DFT results

Calculations on TiTaRuCu [P4mm, No. 99] with r²SCAN yield a formation energy of -0.28 eV/atom.
With GGA-PBEsol, we obtain for Na₂TeO₃ (sodium tellurite) [Pma2, No. 28] a volume of 15.8 Å³/atom. When Na2TeO3 (P21/c) is measured, the volume is 14.67 Å³/atom (diffraction).
Calculations on Fe₅B₂Ge [I4/mcm, No. 140] with PET-OMat-S (machine-learned potential) yield an elastic constant C44 of 116.9 GPa, a Poisson's ratio (Hill average) of 0.267, a longitudinal speed of sound in a polycrystal of 6.226 km/s, a transverse speed of sound in a polycrystal of 3.511 km/s and an elastic Debye temperature of 537.5 K.
Calculations on Li16Ta2N8O [R-3] (-1.5% biaxial strain in the (0001) plane) with GGA-PBE yield a mean electron effective mass of 0.80 m_e.
Calculations on RhNiAl2 [P4/mmm] (-3.6% biaxial strain in the (001) plane) with PET-OMat-S (machine-learned potential) yield a lowest optical phonon at the zone centre (negative if imaginary) of 144.9 cm⁻¹.
Calculations on PdFe₅ [P6̄m2, No. 187] with LDA (VWN) yield a density of states within about 0.2 eV of the Fermi level of 1.482 states/eV per atom, a spin polarisation near the Fermi level of 19.08 % and a largest spin moment on one atom of 1.865 μB.
With PET-MAD-S 1.6 (machine-learned potential), we obtain for VZr2NbSi4 [Pmmm] a formation energy of -0.35 eV/atom.
With LAK, we obtain for Zr2Rh [I4/mcm] a theoretical band gap of 0.00 eV. Experimentally, Zr2Rh (I4/mcm) has a band gap of 0 eV (a metal, no gap).